Computed values

Formula  Space group  System  Functional  Remark  Enthalpy of formation [eV/atom]  observed
Al1 As2 In2 Sb1  #44  -  GGA-PBE  -  -0.25  -
Au2O3  Fdd2  -  MACE-MPA-0 (machine-learned potential)  -  -0.18  formation enthalpy -13 kJ/mol (by differential scanning calorimetry)
B1 C1 Nb4 P2  #164  -  SevenNet-0 (machine-learned potential)  -  -0.85  -
Bi2 O8 Sb1 Ta1  #8  -  GGA-PBE  doubtful: it includes the strain energy of another functional's geometry  -1.78  -
Bi1 Mg2  #191  -  DFT-LDA  -  0.02  -
Fe1 Ni6 Pt1  #123  -  GGA-PBE  doubtful: it includes the strain energy of another functional's geometry  -0.06  -
Bi1 Cl4 Li1  #12  -  PET-MAD-S 1.6+D3(BJ) (machine-learned potential)  -  -1.49  -
ordered Ga<sub>0.2</sub>Al<sub>0.8</sub>As<sub>0.6</sub>Sb<sub>0.4</sub>  #160  -  PET-OMat-S (machine-learned potential)  -  -0.28  -
InGaAl2Sb4  P1  P1 order with 54% unlike pairs  GGA-PBEsol  -  -0.09  -
ordered Ti<sub>0.5</sub>Zr<sub>0.5</sub>Se<sub>2</sub>  #187  -  DFT-LDA  doubtful: it includes the strain energy of another functional's geometry  -1.13  -
ordered W<sub>0.25</sub>Mo<sub>0.75</sub>S<sub>2</sub>  #187  -  PET-MAD-S 1.6 (machine-learned potential)  doubtful: it includes the strain energy of another functional's geometry  -0.98  -
Mg3 S1 Se1 Te1  #44  -  GGA-PBEsol  -  -1.12  -